Simulation summary

formula & space group & system & method & remark & result & lab value \\
\hline
NbPt8 & I4/mmm & neutral O interstitial, 27-atom cell & r²SCAN & - & electronic density of states near the Fermi level (within about 0.4 eV) 0.735 states/eV per atom & - \\
RbAuI₄O₁₂ & C2, monoclinic & molybdenum-on-iodine substitution (site 1 of 2), sublattice concentration 1/8 & HSE & - & computed max. energy gap near EF 1.926 eV; computed energy separation between the highest filled and lowest empty states 1.510 eV; net spin magnetic moment per cell 1 μ_B; highest spin moment of any atom 0.486 μ_B & undoped RbAuI4O12 (C2): band gap 2.5 eV \\
bismuth oxyselenide & C2/c, monoclinic & - & SevenNet-l3i5+D3(BJ) (machine-learned potential) & - & bulk modulus 71 GPa & - \\
beryllium zinc selenide (BeZn₃Se₄) & P-43m, cubic & tellurium-on-selenium substitution, sublattice concentration 1/16 & r2SCAN+D4 & - & substitutional energy 0.85 eV & - \\
CaCuAs & I41md & (110) surface, 7.2 Å film & HSEsol+SOC & doubtful: this k-mesh is coarse for a metal & conduction band minimum below the vacuum level 3.45 eV & - \\
ZnMg3S4 & Fmm2 & - & SG4 & - & electron effective mass m* 0.23 m0 & - \\
L12 Ni₃Ge & Pm-3m, cubic & niobium-on-germanium substitution, sublattice concentration 1/8 & optPBE-vdW & doubtful: it includes the strain energy of another functional's geometry & substitutional energy -0.10 eV & - \\
Ti-Rh-Cu-Al compound TiRhCuAl & F-43m, cubic & neutral copper vacancy defect, 32 atoms per supercell & HSE & - & electronic density of states near the Fermi level (within about 0.4 eV) 0.583 states/eV per atom & - \\
Cd3ZnS3Se & Amm2 & In substituting for Cd (next to 2 S and 2 Se), 1 in 12 & HSE & - & substitutional energy 1.11 eV & - \\
Sc-Ru-Ga compound ScRuGa₅ & P4/mmm, tetragonal & neutral interstitial oxygen, 28-site supercell, all Δμ = 0 relative to the elemental phases & r2SCAN+D3(BJ) & - & energy of formation -2.43 eV & - \\
FeSeF & P3m1, trigonal & - & LDA & - & magnetic moment per atom 0.99 Bohr magnetons per atom & - \\
tin sesquiselenide & R-3m, rhombohedral & two-dimensional crystal, N = 2 layers & rVV10 & - & workfunction 5.32 eV & - \\
zirconium niobium antimonide (ZrNbSb) & Pnma, orthorhombic & (100) surface, t_film = 7.3 Å & r2SCAN+SOC & - & computed band gap 0.00 eV & - \\
Ta-Nb-Co compound Ta₃NbCo₁₂ & Im-3m, cubic & - & GGA-PBEsol & - & formation energy from the elements -0.26 eV per atom & - \\
Ta₃WMo₄Ru₄Pt₄ & Immm, orthorhombic & - & r²SCAN & - & electronic density of states near the Fermi level (within about 0.4 eV) 0.663 states/eV per atom; alloy formation enthalpy from the Pmmm parent compounds WMoRuPt and TaMoRuPt -5.240 meV/atom & - \\
Nb-Al compound Nb₃Al₂ & P4/mbm, tetragonal & (100) surface, t_film = 17.4 Å & LDA & doubtful: it includes the strain energy of another functional's geometry & surface energy 2.72 J m-2 & - \\